First-principles data

calcium-ferrite-type CaGa2O4 (Pnma), carriers: electrons
functional: DFT-HSE06
minimum eigenvalue of the electron effective mass tensor at the HSE06 level: 0.29 m_0
m_e* (HSE06, heaviest direction): 0.37 m_0
conduction-band DOS effective mass from HSE06: 0.32 m_0
assured m*_DOS,e (HSE06): 0.32 m_0
electron Fermi-surface complexity factor calculated with the HSE06 hybrid functional: 1
assured HSE06 conduction-band complexity factor: 1

CaRhIr intermetallic (P4122, #91), (210) facet
functional: DFT-r2SCAN
vacuum work function: 3.6 eV

potassium iron aluminum telluride KFe2Al3Te2 (P2/c, #13)
functional: DFT-r2SCAN
theoretical band gap: 0.0 eV

wurtzite-derived Mg2SbN3, (100) facet
functional: r2SCAN+rVV10
ionisation energy: 5.1 eV

strontium iron aluminum silicide SrFe2Al4Si2 (P4/mmm, #123)
functional: DFT-r2SCAN
bulk modulus B: 89 GPa

strontium lead oxide Sr3PbO4 (Fmm2, #42)
functional: DFT-HSE06
theoretical band gap: 3.4 eV

rubidium copper sulfide RbCuS (P63/mmc, #194)
functional: DFT-HSE06
theoretical lowest direct bandgap: 1.52 eV
density: 4.22 g/cm3
E_compound − E_competing phases: 84 meV atom⁻¹

orthorhombic BIT (Aea2, #41)
functional: DFT-r2SCAN
cell volume per atom: 13 Å3/atom
measured: Bi4Ti3O12 (Fmmm): volume 12.97 Å³/atom (diffraction)

niobium indium carbide Nb2In8C (R-3m, #166)
functional: a learned potential, on a structure that the potential relaxed and DFT didn't
MLIP-relaxed volume (no DFT relaxation): 21.47 Å3/atom
MLFF formation energy E_form of the MLFF-optimised structure without DFT re-optimisation: -0.163 eV/atom
ΔE_MLIP vs. competing phases (MLIP-relaxed, not DFT-relaxed): 40 meV atom⁻¹

rubidium thorium selenide Rb24Th12Se37 (P1, #1)
functional: r2SCAN+rVV10
bulk modulus B: 31 GPa

trifluorosulfonium tetrafluoroborate (R3, #146)
functional: optB86b-vdW
cell volume per atom: 17 Å3/atom
measured: (SF3)(BF4) (Pnma): volume 13.77 Å³/atom (diffraction)

Li4Bi2O (Cmmm)
functional: vdW-DF3-opt2
density: 6.42 g/cm3
E_compound − E_competing phases: 27 meV atom⁻¹
total density of states (TDOS) at E_F: 0.20 per eV per atom

lanthanum yttrium oxide La2YO4 (Fd-3m, #227)
functional: DFT-r2SCAN
modulus of rigidity (G): 29 GPa
elastic modulus (E): 81 GPa

titanium tantalum germanide Ti2Ta3Ge3 (P63/mcm, #193)
functional: r2SCAN, from the optical spectrum
plasma frequency ω_p of the free electrons: 2.92 eV

Sc2RuAl intermetallic (Fm-3m, #225)
functional: DFT-r2SCAN
⟨ε_2^inter⟩ (λ = 800–2500 nm): 22.9
mean absorption cross section per unit volume of a small sphere in water at wavelengths from 700 to 1350 nm: 7.2 μm² per μm³
mean absorption cross section per unit volume of a small sphere in water at wavelengths from 400 to 700 nm: 12.0 μm² per μm³

K2NbSbO6 (Fm-3m, #225)
functional: DFT-HSE06
theoretical lowest direct bandgap: 4.16 eV
density: 5.17 g/cm3
E_compound − E_competing phases: 31 meV atom⁻¹

Cu2CdSiTeS3 (Cm, #8), (110) facet
functional: DFT-r2SCAN
surface formation energy: 0.5 J/m²

potassium indium selenide KInSe (Pmn21, #31), gap: HSE06, wavelength: 589, thickness: 500
functional: r2SCAN+rVV10 with independent particles and HSE06's gap, at long wavelengths
long-wavelength refractive index (IPA): 2.58
independent-particle birefringence Δn in the long-wavelength limit: 0.231

bismuth ruthenium telluride BiRuTe (P21/c, #14), (010) facet
functional: r2SCAN+rVV10
surface formation energy: 1.1 J/m²

Sn2OF2 (C2/m)
functional: a calculation of effective masses (r2SCAN on HSE06's structure, without spin-orbit coupling)
magnitude of the exchange splitting of the conduction band edge: 0.00 eV
CB to CB+1 separation ΔE at the CBM k-point: 0.47 eV
minimum splitting between the top two valence bands near the VBM: 0.26 eV
hole effective mass in the lightest direction: 0.86 m_0
effective hole mass m_h* along the direction of largest mass: 5.09 m_0
magnitude of the exchange splitting of the valence band edge: 0.00 eV

mercury zinc beryllium telluride HgZn2Be7Te10 (P-4m2, #115), temperature: 300
functional: DFT-HSE06
κ_L,c (300 K, BTE, HSE06): 2.93 W m-1 K-1

Mg2In4Ge2AsP7 (Cm, #8)
functional: an optimally tuned hybrid with spin-orbit coupling
theoretical band gap: 1.9 eV

iron cobalt silicide FeCoSi2 (R3, #146)
functional: DFT-r2SCAN
modulus of rigidity (G): 146 GPa
elastic modulus (E): 363 GPa

radium hafnium oxide Ra2HfO4 (Pnma, #62)
functional: DFT-HSE06
theoretical lowest direct bandgap: 4.67 eV
density: 7.93 g/cm3
E_compound − E_competing phases: 152 meV atom⁻¹